Simulation summary

| formula | space group | system | method | remark | result | experimental value |
|---|---|---|---|---|---|---|
| La3Pt2CuIn3(10-10) surface | P-62m | thickness t = 13.3 Å | r2SCAN meta-GGA | - | surface energy σ 1.17 J/m^2 | - |
| Ag12InSn3 | P4/mmm | neutral Sn vacancy (site 1 of 2), 32-atom cell, from the pure elements | vdW-DF | doubtful: it includes the strain energy of another functional's geometry | energy of formation -0.16 eV | - |
| Na2TlFeO4 | P2/m | aluminum substituting for thallium (AlTl), substituted fraction x = 1/4 | r2SCAN meta-GGA | - | lattice constant a 5.441 Å; b lattice parameter 3.153 Å; length of lattice vector c 5.691 Å; mean dopant–neighbour distance over the 6 closest atoms 1.974 Å; per-atom volume change ΔV/V0 -4.079 % | - |
| PbZrO3 | R-3c | - | DFT (PBEsol) | - | average volume per atom 13.9 Å3/atom | PbZrO3 (Pbam): volume 14.25 Å³/atom (300 K, diffraction) |